{"compound": "wolframite-type ScTaO4", "space_group": "P2/c", "system": "interstitial O, in the growth that favours it most", "method": "r2SCAN with HSE06 band edges", "formation energy with Fermi level in mid gap [eV]": 2.26}
{"compound": "CdHgMg2Se4", "space_group": "I-42m, tetragonal", "system": "(001)-oriented surface, terminated by Cd (out of HgCd), with 2 Se beneath, from the bulk band edges", "method": "HSE06", "electron affinity [eV]": 4.27}
{"compound": "h-BN", "space_group": "P63/mmc, hexagonal", "system": "Be at the B position (Be_B)", "method": "HSE06", "remark": "further charges may be stable", "zero phonon line (electron capture at charge 0) [eV]": 4.67, "relaxation energy (electron capture at charge 0) [eV]": 0.31, "mean phonon energy (electron capture at charge 0) [meV]": 165, "lower bound on the Huang Rhys factor (electron capture at charge 0)": 1.9, "classical barrier to nonradiative capture (electron capture at charge 0) [eV]": 15.15, "emission peak if radiative (electron capture at charge 0) [eV]": 4.36}
{"compound": "YSc2Mg6", "space_group": "P6/mmm", "system": "(11-20) surface, ending in Mg (out of 3 Mg) over 2 Mg (out of 3 Mg) and YSc2", "method": "r²SCAN", "work function [eV]": 3.52}
{"compound": "Li4GeO4", "space_group": "Cmcm, orthorhombic", "system": "Mg at the Li position (Mg_Li), Wyckoff 8e, fractional coordinates (0.16, 0, 0), defect formation energy minimized over allowed chemical potentials", "method": "r2SCAN with HSE06 band edges", "formation energy with Fermi level at valence band top (charge +1) [eV]": -2.64, "formation energy with Fermi level at valence band top (charge -1) [eV]": 8.52}
{"compound": "MgBeS2", "space_group": "I-42d", "system": "Tm on Mg's site, in the growth that favours it most", "method": "r2SCAN with HSE06 band edges", "remark": "further charges may be stable", "formation energy with Fermi level at valence band top (charge +1) [eV]": -1.35, "formation energy with Fermi level at valence band top (charge 0) [eV]": 2.28, "formation energy with Fermi level at valence band top (charge -1) [eV]": 6.76}
{"compound": "HgCsI2F", "space_group": "P21/m, monoclinic", "method": "r2SCAN+rVV10", "volume [Å³/atom]": 35.6}
{"compound": "Aurivillius-phase Ta2Bi2SrO9", "space_group": "Cmc21, orthorhombic", "system": "Bi vacancy defect (Vac_Bi)", "method": "r2SCAN with HSE06 band edges", "remark": "further charges may be stable", "transition level above valence band (+2/+1) [eV]": 1.13, "transition level below conduction band (+2/+1) [eV]": 2.62, "transition level above valence band (+1/-3) [eV]": 1.39, "transition level below conduction band (+1/-3) [eV]": 2.36}
{"compound": "FeLaAsO", "space_group": "P4/nmm, tetragonal", "system": "(102)-oriented surface, FeO-terminated, with As beneath", "method": "r²SCAN", "moment within spheres of topmost atoms (Fe) [μB]": 2.90}
{"compound": "FeSbS", "space_group": "P21/c, monoclinic", "system": "As at the S position (As_S)", "method": "r2SCAN with HSE06 band edges", "emission width at 300 K (electron capture at charge 0) [eV]": 0.25}
{"compound": "WSc2Ba3O9", "space_group": "P-3m1, trigonal", "system": "(10-10)-oriented surface, terminated by a half-occupied layer of O, with BaSc beneath, from the bulk band edges", "method": "HSE06", "electron affinity [eV]": 3.15}
{"compound": "Pt2SrGe2", "space_group": "P4/nmm, tetragonal", "system": "(001)-oriented surface, Sr-terminated, with Pt beneath", "method": "r²SCAN", "work function [eV]": 2.09}
{"compound": "clinoenstatite (MgSiO3)", "system": "O vacancy defect (Vac_O), 4e site (0.39, 0.22, 0.51)", "method": "DD-RSH-CAM", "remark": "further charges may be stable", "zero phonon line (hole capture at charge -1) [eV]": 8.42, "relaxation energy (hole capture at charge -1) [eV]": 1.86, "mean phonon energy (hole capture at charge -1) [meV]": 74, "lower bound on the Huang Rhys factor (hole capture at charge -1)": 25.1, "classical barrier to nonradiative capture (hole capture at charge -1) [eV]": 5.81, "emission peak if radiative (hole capture at charge -1) [eV]": 6.57}
{"compound": "ZnAl2S4", "space_group": "Fd-3m", "method": "r²SCAN", "volume [Å³/atom]": 17.9, "observed": "volume 17.88 Å³/atom (diffraction)"}
{"compound": "In2CuPS2", "space_group": "I-4m2, tetragonal", "system": "Cu vacancy defect (Vac_Cu), defect formation energy minimized over growth conditions", "method": "r2SCAN with HSE06 band edges", "formation energy with Fermi level in mid gap [eV]": 0.78}
{"compound": "V3SrO7", "space_group": "Pmmn, orthorhombic", "system": "(101)-oriented surface, terminated by O (out of VO), with 2 O, Sr, V (out of VO) and 2 O beneath, from the bulk band edges", "method": "HSE06", "ionization energy [eV]": 6.45}
{"compound": "PtSm2BaO5", "space_group": "P4/mbm, tetragonal", "system": "(100)-oriented surface, Sm-terminated, with 2 O beneath", "method": "r²SCAN", "remark": "4f levels left out", "empty surface states below conduction bottom [eV]": 0.74, "tensile surface stress averaged over directions [N/m]": 0.5}
{"compound": "Sc2TeSe2", "space_group": "Immm", "system": "interstitial Sc, in the growth that favours it most", "method": "r2SCAN+rVV10 with HSE06 band edges", "remark": "further charges may be stable", "formation energy with Fermi level at valence band top (charge +3) [eV]": -2.26, "formation energy with Fermi level at valence band top (charge +2) [eV]": -1.18, "formation energy with Fermi level at valence band top (charge +1) [eV]": 0.10, "formation energy with Fermi level at valence band top (charge 0) [eV]": 1.42}
{"compound": "NaW2O9As", "space_group": "P212121, orthorhombic", "system": "vanadium at the W position, Wyckoff position 4a (0.11, 0.11, 0.65)", "method": "r2SCAN with HSE06 band edges", "unpaired electrons (charge +2)": 1, "unpaired electrons (charge +1)": 0.00, "unpaired electrons (charge -1)": 0.00}
{"compound": "GeSeS", "space_group": "P21/c", "system": "F on Se's site", "method": "DD-RSH-CAM", "transition level above valence band (+1/0) [eV]": 1.59, "transition level below conduction band (+1/0) [eV]": 1.60, "transition level above valence band (0/-1) [eV]": 1.81, "transition level below conduction band (0/-1) [eV]": 1.39}
{"compound": "MgHg3Te4", "space_group": "Pmn21", "system": "(110) surface, ending in MgTe over HgTe", "method": "r2SCAN+rVV10", "calculated gap at face [eV]": 0.45}
{"compound": "litidionite (CuNaKSi4O10)", "system": "(001)-oriented surface, terminated by 2 O, with NaCu beneath", "method": "r²SCAN", "moment within spheres of topmost atoms (Cu) [μB]": 0.63}
{"compound": "HfCu2Sr2S5", "space_group": "C2/m, monoclinic", "system": "(10-1)-oriented surface, Cu-terminated, with S beneath", "method": "r²SCAN", "surface energy [J/m2]": 0.35}
{"compound": "Zn2CdS3", "space_group": "Cc, monoclinic", "system": "Cd vacancy defect (Vac_Cd)", "method": "r2SCAN with HSE06 band edges", "emission width at 300 K (electron capture at charge -1) [eV]": 0.35}